Simulation summary

compound  space group  case  method  computed bandgap [eV]  experiment
IrRhNi2Al4  No. 123  (110) facet, 6.2 Å thick film  PBEsol  0.00  -
ReSeTe  No. 2  two-dimensional (2D) nanosheet, 2-layer stack  HSE06+D3  1.56  -
TlCdSbBr6  No. 149  (11-20) facet, 10.7 Å thick film  HSE06  3.68  -
Sc3CoZn2  No. 123  (110) facet, 6.8 Å thick film  HSE06  0.00  -
Cd3Hg2S3Se2  No. 5  -  OFR2  0.28  -
CaPtAl  Pbcm  (010) surface, 3.8 Å film  rev-vdW-DF2  0.00  -
V2Se3SN6Cl4  No. 1  -  optB88-vdW  0.71  -
AgAlO2  No. 122  (110) facet, 8.7 Å thick film  HISS  3.30  bulk AgAlO2 (Pna21): band gap 2.83 eV
Pt4Si  P4/nmm  (100) surface, 5.9 Å film  HSE06  0.00  -
NbW2  No. 65  (100) facet, 9.6 Å thick film  MS-PBEl  0.00  -
RhNi3  No. 139  -  optB86b-vdW  0.00  -
Sc4Ag2InAl  No. 166  (10-10) facet, 7.0 Å thick film  HSE06  0.00  -